Relaxed structures from a DFT study of interstitial Zn in Al2O3 (R-3c)

They can include metastable forms and reference structures, such as a clean host or a free molecule. Learned potentials proposed many of the starting structures, and made any amorphous part.

A periodic cell (Al32O48Zn), relaxed in r2SCAN with forces of up to 0.11 eV/Å left:
81
Lattice="-4.7595 -8.2436 0 -9.5189 0 0 -4.7595 -2.7479 -8.6638" pbc="T T T"
Al -11.87 -4.098 -8.46
Al -14.313 -8.231 -8.362
Al -7.141 -4.057 -8.446
Al -9.484 -8.226 -8.268
O -13.515 -6.688 -7.655
O -13.535 -4.169 -7.683
O -13.387 -9.59 -7.554
O -15.943 -8.333 -7.568
O -11.178 -8.318 -7.597
O -10.982 -5.464 -7.575
O -6.224 -5.466 -7.642
O -8.791 -4.201 -7.598
O -11.17 -2.626 -7.582
O -6.428 -2.596 -7.602
O -8.538 -9.571 -7.497
O -8.777 -6.724 -7.546
Al -11.903 -6.851 -6.75
Al -9.524 -2.723 -6.754
Al -4.759 -2.69 -6.803
Al -7.123 -6.835 -6.693
Al -14.233 -5.44 -6.54
Al -11.912 -9.599 -6.335
Al -9.532 -5.469 -6.265
Al -16.651 -9.58 -6.219
O -15.056 -6.92 -5.625
O -5.47 -3.916 -5.61
O -15.011 -9.739 -5.414
O -10.249 -9.68 -5.437
O -12.619 -8.105 -5.424
O -7.84 -8.077 -5.362
O -10.465 -6.838 -5.423
O -12.685 -5.551 -5.429
O -7.9 -5.586 -5.44
O -10.243 -3.999 -5.415
O -12.81 -2.721 -5.402
O -8.07 -2.717 -5.431
Al -7.163 -4.08 -4.662
Al -14.278 -8.273 -4.613
Al -9.518 -8.205 -4.579
Al -11.882 -4.086 -4.575
Zn -5.222 -5.434 -4.254
Al -11.882 -6.873 -4.089
Al -9.507 -2.751 -4.098
Al -4.746 -2.671 -4.117
Al -7.201 -6.782 -3.873
O -10.984 -8.255 -3.264
O -6.175 -8.25 -3.286
O -11.201 -5.365 -3.264
O -8.57 -4.145 -3.254
O -6.387 -2.895 -3.277
O -11.159 -2.837 -3.262
O -8.768 -1.263 -3.265
O -4.024 -1.218 -3.261
O -13.524 -6.965 -3.214
O -8.887 -6.949 -3.232
O -3.835 -4.071 -3.24
Al -9.579 -5.461 -2.357
Al -7.114 -1.398 -2.434
Al -2.372 -1.348 -2.433
O -6.647 -5.918 -2.327
Al -4.788 -5.577 -2.072
Al -14.226 -8.276 -1.92
Al -9.541 -8.218 -1.923
Al -7.168 -4.174 -1.879
Al -11.935 -4.081 -1.934
O -12.576 -8.357 -1.102
O -7.857 -8.303 -1.125
O -10.294 -6.754 -1.08
O -10.322 -4.19 -1.114
O -7.854 -2.624 -1.133
O -3.122 -2.589 -1.101
O -10.445 -1.362 -1.128
O -5.663 -1.378 -1.099
O -12.794 -5.448 -1.027
O -5.482 -4.215 -1.003
O -8.262 -5.38 -0.941
O -5.25 -6.892 -0.831
Al -7.094 -6.75 -0.458
Al -9.523 -2.741 -0.37
Al -11.895 -6.862 -0.216
Al -4.739 -2.721 -0.229
